Simulation summary

compound  symmetry  case  theory  computed minimum vertical band gap [eV]  expt.
Be2HgZnS4  Cm  (010) surface, 5.5 Å film  HSE06  3.172  -
potassium palladium telluride K2Pd3Te4  Fmmm  (001) slab, 13.5 Å film  PBEsol  0.500  -
rubidium lutetium fluoride Rb3LuF6  C2/m  -  HISS  8.931  -
Al2Te5  C2/m  sheet, 1 layer  HSE06+D3  2.136  -
magnesium gallium arsenide MgGaAs  C2  (100) slab, 7.4 Å film  HSE12s  0.615  -
MgCd2STe2  P3m1  (11-20) surface, 6.6 Å film  PBEsol  1.803  -
Sr4BiTe2Br  I4/mmm  (100) surface, 6.6 Å film  HISS+SOC  1.811  -
In2GaPSb2  I-4m2  (100) surface, 8.7 Å film  HSE06  1.142  -
Zn3SeTe2  P6_3mc  (10-10) slab, 3.6 Å film  r2SCAN  2.353  -
K2HgSeTe  P21/m  (010) surface, 9.1 Å film  HSE06  2.693  -
Tl2Te3  C2/c  -  HSE06  1.185  band gap 0.68 eV
Li4SrBi2 intermetallic  R-3m  (11-20) slab, 11.9 Å film  HSE12+SOC  0.793  -